ThB6 (thorium hexaboride) (Pm-3m, no. 221), +1.6% isotropic strain within the (001) plane by MACE-MPA-0 (machine-learned potential) → volume 10.1 Å³/atom [experiment: unstrained ThB6 (Pm-3m): volume = 9.80 Å³/atom (diffraction)]
TiZrS4 (P-3m1, no. 164) by PBE+D3(BJ) → volume 19.9 Å³/atom